monoclinic SiS2 (silicon disulfide) [P2_1/c, monoclinic] was studied in HSE06@PBE, where its theoretical min. direct gap equals 4.127 eV. Within PBEsol, CuAu-ordered GaAlN2 ((110) biaxial strain, ε = -1.5%) is found to have a strain component in the direction normal to (110) of 1.582 %. Within SevenNet-l3i5 (machine-learned potential), orthorhombic InSbTe3 [Immm, orthorhombic] is found to have a formation energy per atom of -0.15 eV per atom. Within PBEsol, tetragonal MoCSi [I4mm, tetragonal] is found to have a V/N of 11.4 Å3/atom. cubic Li2CuSn [F-43m, cubic] was studied in PET-OMat-S (machine-learned potential), where its formation energy per atom equals -0.34 eV per atom. orthorhombic TaW3S8 [Pmm2, orthorhombic] (at 2 GPa) was studied in GFN1-xTB (tight binding), where its density of states within about 0.4 eV of the Fermi energy equals 0.284 states/eV per atom. Within LDA, a freestanding sheet of Ga4N3Cl3 (uniaxial Δa/a_0 = +1%, with a the shortest lattice vector) is found to have a harmonic mean of the directional hole effective masses of 2.117 m_0, an E_strain of 1.041 meV per atom and a uniaxial stress (tension positive) of 1.355 N/m. Within WC, a freestanding sheet of B2PN (biaxial strain ε_∥ = -1.5%) is found to have an E_vac − E_CBM of 3.14 eV. rhombohedral InGaPSb [R3m, rhombohedral] (+2.25% uniaxial deformation along [0001], cell otherwise fixed) was studied in SevenNet-l3i5 (machine-learned potential), where its E_strain equals 3.577 meV per atom and its uniaxial stress (tension positive) equals 1.783 GPa. rhombohedral V2O3 (vanadium sesquioxide) [R-3m, rhombohedral] was studied in PET-OMAD-S (machine-learned potential), where its B_0 equals 80 GPa. When V2O3 (R-3c) is measured, the bulk modulus is 197 GPa (powder, synchrotron X-ray diffraction in helium to 18.9 GPa). trigonal MgZn2Se3 [P3m1, trigonal] was studied in MACE-MPA-0 (machine-learned potential), where its C44 equals 18.60 GPa. orthorhombic Mg2H2SiO5 [Imm2, orthorhombic] was studied in PBEsol, where its unit-cell edge length a equals 8.502 Å, its unit cell dimension b equals 10.79 Å, its lattice parameter c equals 5.043 Å, its mass density equals 2.278 g/cm^3 and its ⟨d_NN⟩ equals 1.470 Å. Within r²SCAN, orthorhombic BaSrTiPbO6 [Pmm2, orthorhombic] ((001) biaxial strain, ε = +1.6%) is found to have an electron effective mass m* of 0.46 m_0. ScGa2Al3N6 [Cm] was studied in PET-OMat-S (machine-learned potential), where its B_0 equals 171 GPa. Within r2SCAN+rVV10, trigonal Ga3B3N5Sb [P3m1, trigonal] is found to have a density of states within about 0.4 eV of the Fermi energy of 0.082 states/eV per atom. monoclinic Ru4PdNi3Si4 [Pm, monoclinic] (uniaxial [010] strain of +1%) was studied in PBEsol, where its V/N equals 12.3 Å3/atom.